| Crystal | Space group | System | measured | Method | Remark | Result |
|---|---|---|---|---|---|---|
| W<sub>3</sub>N | P6<sub>3</sub>22 | - | - | DFT-HSE06 | - | volume 13.1 Å³ per atom |
| Cs<sub>2</sub>PdTe<sub>2</sub> | Immm | - | - | PBEsol+DMFT | - | largest lasting moment of a d shell in the paramagnet 0.000 μB; largest instantaneous moment of a d shell 0.704 μB |
| Mg2AgAlSe4 | I-42m | +1.6% biaxial strain in the (001) plane | - | DFT-r2SCAN | - | lattice constant a 6.092 Å; lattice constant c 11.06 Å; density 4.039 g/cm³; mean distance to the nearest neighbour 2.481 Å; shortest distance from Al to its first shell of neighbours 2.398 Å; longest distance from Al to its first shell of neighbours 2.398 Å |
| BaPdZn<sub>2</sub> | R-3m | - | - | OFR2 | - | density of states within about 0.2 eV of the Fermi level 0.614 states/eV per atom; mean Fermi velocity 4.794 10⁵ m/s |
| Zr<sub>2</sub>CO | P4mm | - | - | DFT (LDA) | doubtful: it includes the strain energy of another functional's geometry | energy of formation -2.03 eV per atom |
| Y<sub>2</sub>ScAlO<sub>6</sub> | R-3 | - | - | optB86b-vdW | doubtful: it includes the strain energy of another functional's geometry | energy of formation -3.66 eV per atom |
| wurtzite CdSe | P6<sub>3</sub>mc | - | - | DFT-r2SCAN | - | lowest optical phonon at the zone centre (negative if imaginary) 33.96 cm⁻¹ |
| Pt<sub>7</sub>Ga | Fm-3m | - | - | DFT-PBEsol | without LO-TO splitting | top optical phonon 209 cm⁻¹ |
| RhIn | R-3m | - | RhIn (Pm-3m): volume 16.32 Å³/atom (diffraction) | DFT-PBEsol | - | volume 16.2 Å³ per atom |
| Ca3GaO | Pm-3m | +1.6% biaxial strain in the (001) plane, other dimensions held | - | DFT-PBEsol | without LO-TO splitting | top optical phonon 297 cm⁻¹ |
| GaBP<sub>2</sub> | P3m1 | - | - | DFT-HSE06 | - | volume 15.8 Å³ per atom |
| Ru2Ga2Ge | P-3m1 | - | - | DFT-r2SCAN | - | resistivity times mean free path, ρλ (along c) 14.17 10⁻¹⁶ Ω m² |